Computed values

With PET-OMat-S (machine-learned potential), we obtain for LiBeAs [P4/nmm, #129] a c$_{44}$ of 40.12 GPa, a Poisson's ratio (Voigt–Reuss–Hill average) of 0.221, a longitudinal wave velocity of the polycrystalline aggregate of 5.754 km/s, a polycrystalline shear wave velocity of 3.443 km/s and a Debye temperature (elastic) of 465.3 K.
Calculations on Sc5GaN6 [P3m1] (on the lattice of In5GaN6) with MACE-MPA-0+D3(BJ) (machine-learned potential) yield a c$_{44}$ of 45.74 GPa, a Poisson's ratio (Voigt–Reuss–Hill average) of 0.274, a longitudinal wave velocity of the polycrystalline aggregate of 6.555 km/s, a polycrystalline shear wave velocity of 3.656 km/s and a Debye temperature (elastic) of 490.3 K.
With MACE-MPA-0 (machine-learned potential), we obtain for AlTiO3 [R3c] a c$_{44}$ of 74.80 GPa, a highest Γ-point phonon frequency of the simulation cell of 678.2 1/cm, a Poisson's ratio (Voigt–Reuss–Hill average) of 0.319, a longitudinal wave velocity of the polycrystalline aggregate of 8.488 km/s, a polycrystalline shear wave velocity of 4.375 km/s and a Debye temperature (elastic) of 685.8 K.
With MACE-MPA-0 (machine-learned potential), we obtain for Cu$_{2}$BiCl [R3m, #160] a c$_{44}$ of 10.64 GPa, a Poisson's ratio (Voigt–Reuss–Hill average) of 0.388, a longitudinal wave velocity of the polycrystalline aggregate of 3.008 km/s, a polycrystalline shear wave velocity of 1.286 km/s and a Debye temperature (elastic) of 153.9 K.
With PET-OMat-S (machine-learned potential), we obtain for WZ AlAs (using the GaAs cell parameters) a c$_{44}$ of 34.88 GPa, a Poisson's ratio (Voigt–Reuss–Hill average) of 0.241, a longitudinal wave velocity of the polycrystalline aggregate of 5.813 km/s, a polycrystalline shear wave velocity of 3.397 km/s and a Debye temperature (elastic) of 389.8 K. Experimentally, unstrained AlAs (F-43m) has a longitudinal speed of sound of 5.7 km/s (approximate, derived from GaAs/AlAs superlattice line frequencies with elastic model, along growth axis, Raman folded acoustic phonons). Experimentally, unstrained AlAs (sphalerite, F-43m) has a Debye temperature of 417 K. Experimentally, unstrained AlAs (zincblende, F-43m) has a Poisson's ratio of 0.26.
With EAM (force field), we obtain for Fe$_{4}$Co$_{3}$Pd [P4/mmm, #123] a c$_{44}$ of 119.9 GPa.
Calculations on L12 Fe$_{3}$Pt with DFT-PBEsol yield a c$_{44}$ of 106.5 GPa, a maximum atom-resolved spin moment of 2.545 μ_B, a Poisson's ratio (Voigt–Reuss–Hill average) of 0.343, a longitudinal wave velocity of the polycrystalline aggregate of 4.664 km/s, a polycrystalline shear wave velocity of 2.282 km/s and a Debye temperature (elastic) of 330.4 K. Experiment gives it an ordered moment of 2.7 μB (for Fe).
Calculations on InGaAlSb$_{3}$ [P3m1, #156] with DFT-PBEsol yield a c$_{44}$ of 22.80 GPa, a Poisson's ratio (Voigt–Reuss–Hill average) of 0.279, a Vickers hardness predicted by an empirical model of 3.790 GPa, a longitudinal wave velocity of the polycrystalline aggregate of 3.976 km/s, a polycrystalline shear wave velocity of 2.201 km/s and a Debye temperature (elastic) of 232.9 K.
Calculations on ZrSn$_{3}$Se$_{8}$ [R$\bar{3}$m, #166] with DFT-PBEsol yield a c$_{44}$ of 15.14 GPa.
Calculations on Cd$_{7}$HgSe$_{8}$ [P3m1, #156] with PET-OMat-S (machine-learned potential) yield a c$_{44}$ of 13.78 GPa, a Poisson's ratio (Voigt–Reuss–Hill average) of 0.342, a longitudinal wave velocity of the polycrystalline aggregate of 3.415 km/s, a polycrystalline shear wave velocity of 1.672 km/s and a Debye temperature (elastic) of 179.9 K.
Calculations on Pb5STe4 [I4/mmm] with PET-OMAD-S (machine-learned potential) yield a c$_{44}$ of 7.76 GPa.
Calculations on Hf3Si3N8 [R-3m] with PET-OMat-S+D3(BJ) (machine-learned potential) yield a c$_{44}$ of 64.18 GPa, a Poisson's ratio (Voigt–Reuss–Hill average) of 0.346, a longitudinal wave velocity of the polycrystalline aggregate of 6.460 km/s, a polycrystalline shear wave velocity of 3.133 km/s and a Debye temperature (elastic) of 475.3 K.
Calculations on PdCd$_{3}$ [Pm$\bar{3}$m, #221] with DFT-PBEsol yield a c$_{44}$ of 47.57 GPa, a Poisson's ratio (Voigt–Reuss–Hill average) of 0.369, a longitudinal wave velocity of the polycrystalline aggregate of 3.733 km/s, a polycrystalline shear wave velocity of 1.700 km/s and a Debye temperature (elastic) of 217.7 K.
With SevenNet-l3i5+D3(BJ) (machine-learned potential), we obtain for Pb$_{2}$ZnI$_{6}$ [P3m1, #156] a c$_{44}$ of 4.20 GPa and a Poisson's ratio (Voigt–Reuss–Hill average) of 0.393.
With SevenNet-0 (machine-learned potential), we obtain for MoMnNi$_{2}$ [P4/mmm, #123] (remark: not the ground state; doubtful: it relaxed to a cell whose proportions differ from the given one's by over 8%) a c$_{44}$ of 88.73 GPa and a Poisson's ratio (Voigt–Reuss–Hill average) of 0.379.
With PET-OMat-S (machine-learned potential), we obtain for Zn7S4Se3 [R3m] a c$_{44}$ of 26.33 GPa.
With DFT-PBE, we obtain for B2 ZnY a c$_{44}$ of 43.55 GPa, a Poisson's ratio (Voigt–Reuss–Hill average) of 0.269, a longitudinal wave velocity of the polycrystalline aggregate of 4.331 km/s, a polycrystalline shear wave velocity of 2.435 km/s and a Debye temperature (elastic) of 284.0 K. In experiments on ZnY (Pm-3m), the C44 is 47.3 GPa (single crystal, single-crystal measurement) and the Debye temperature is 307 K (from the elastic constants, on a single crystal).
With PET-MAD-S 1.6 (machine-learned potential), we obtain for BaY$_{2}$Zr [P$\bar{6}$m2, #187] a c$_{44}$ of 6.91 GPa, a Poisson's ratio (Voigt–Reuss–Hill average) of 0.335, a longitudinal wave velocity of the polycrystalline aggregate of 2.997 km/s, a polycrystalline shear wave velocity of 1.492 km/s and a Debye temperature (elastic) of 153.8 K.
With MACE-MPA-0 (machine-learned potential), we obtain for MnSbO$_{3}$ [R3m, #160] a c$_{44}$ of 27.74 GPa, a Poisson's ratio (Voigt–Reuss–Hill average) of 0.319, a longitudinal wave velocity of the polycrystalline aggregate of 4.724 km/s, a polycrystalline shear wave velocity of 2.434 km/s and a Debye temperature (elastic) of 342.8 K.
Calculations on CrMo$_{5}$N$_{6}$ [P$\bar{3}$m1, #164] with PET-OMat-S (machine-learned potential) yield a c$_{44}$ of 263.4 GPa.
Calculations on La$_{5}$YO$_{9}$ [P3m1, #156] with SevenNet-l3i5 (machine-learned potential) yield a c$_{44}$ of 52.59 GPa, a Poisson's ratio (Voigt–Reuss–Hill average) of 0.387, a longitudinal wave velocity of the polycrystalline aggregate of 4.889 km/s, a polycrystalline shear wave velocity of 2.099 km/s and a Debye temperature (elastic) of 279.3 K.
Calculations on In$_{3}$GaSe$_{4}$ [P3m1, #156] with MACE-MPA-0+D3(BJ) (machine-learned potential) yield a c$_{44}$ of 8.86 GPa.
Calculations on In$_{3}$GaS$_{6}$ [R3, #146] with PET-OMAD-S+D3(BJ) (machine-learned potential) yield a c$_{44}$ of 21.81 GPa, a Poisson's ratio (Voigt–Reuss–Hill average) of 0.354, a longitudinal wave velocity of the polycrystalline aggregate of 4.991 km/s, a polycrystalline shear wave velocity of 2.371 km/s and a Debye temperature (elastic) of 290.8 K.
Calculations on Cs2CuBiCl6 [P4/mmm] with MACE-MPA-0 (machine-learned potential) yield a c$_{44}$ of 9.79 GPa, a Poisson's ratio (Voigt–Reuss–Hill average) of 0.280, a longitudinal wave velocity of the polycrystalline aggregate of 2.833 km/s, a polycrystalline shear wave velocity of 1.565 km/s and a Debye temperature (elastic) of 163.4 K.